Calculations on Li2O5SiTi in C2/c with DFT (r2SCAN) yield a volume of 10 Å³/atom.

With DFT (r2SCAN), we obtain for GeHf2O6 in P2/c a volume of 11 Å³/atom.

Calculations on NaVO3 in C2/c (no spin) with DFT (r2SCAN) yield a calculated least direct gap of 2.66 eV.

Calculations on Cr3Fe9O16 in C2/m with r2SCAN+U yield a bipolar splitting of 0.43 eV.

With DFT (PBE), we obtain for LiFe2O2N in Cmc21 a calculated band gap of 0.8 eV.

With r2SCAN+U, we obtain for GeMnO5Sr in C2/c a largest atomic moment of 2.50 μB, a magnetisation of 0.00 T and a lead of parallel spins over the best other order of -23 meV per magnetic atom.

With hybrid DFT (HSE06), we obtain for thenardite-type Cd2O4Si a calculated least direct gap of 3.32 eV.

Calculations on MnNi4Sc in F-43m with DFT (r2SCAN) yield an energy of formation of -0.4 eV/atom.

With DFT (r2SCAN), we obtain for Au2CdF8 in P422 a net moment of 0.0 μB/atom.

Calculations on O13P4Sr3 in P1 with DFT (r2SCAN) yield an energy of formation of -2.9 eV/atom.

With hybrid DFT (HSE06), we obtain for PmHO in R-3m (remark: 4f levels left out) a calculated band gap of 3.9 eV.

With hybrid DFT (HSE06), we obtain for CsLaCd2S4 in R-3m a calculated band gap of 2.9 eV.

Calculations on schreibersite (Fe3P) with DFT (r2SCAN) yield a largest atomic moment of 2.66 μB, a magnetisation of 1.79 T, a size of the spin polarisation at Fermi level of 37 % and a lead of parallel spins over the best other order of 49 meV per magnetic atom. In the lab, it shows an ordered moment of 2.12 μB (for Fe, neutron diffraction) and a saturation magnetisation of 1.19 T (tetragonal, 293 K).

Calculations on CrCsF3 in P3121 with r2SCAN+U yield a splitting of the conduction edge between the spins of 1.65 eV.

Calculations on the (331) surface of VMo3 in Fm-3m with DFT (r2SCAN) yield a surface energy of 3.3 J/m2.

With DFT (r2SCAN), we obtain for B4Be2Ti5 in Immm a largest atomic moment of 0.60 μB, a magnetisation of 0.00 T, a size of the spin polarisation at Fermi level of 0.0 % and a lead of parallel spins over the best other order of -8 meV per magnetic atom.

With DFT (r2SCAN), we obtain for HfNBr in Pmmn a volume of 22 Å³/atom. When it is measured, the volume is 21.12 Å³/atom (diffraction).

Calculations on AsNa3S3 in R3c with DFT (PBE) yield an energy of formation of -0.9 eV/atom.

With r2SCAN+U, we obtain for CrO(SO4) in C2/c a volume of 11 Å³/atom.

With r2SCAN+rVV10, we obtain for CsGa27Ge25Te26 in P1 (nonmagnetic calculation) a bulk modulus of 15 GPa.

With r2SCAN+U, we obtain for Ag3F22W3 in P4/m (remark: the magnetic order is undecided) a net moment of 0.0 μB/atom.

Calculations on CdLuTe3Tl in Cmcm with r2SCAN+rVV10 yield a net moment of 0.0 μB/atom.

With r2SCAN+U, we obtain for cubic Rb2TiF6 in Fm-3m a calculated band gap of 5.8 eV.

Calculations on AlBBaO4 in P3 with DFT (r2SCAN) yield a bulk modulus of 55 GPa.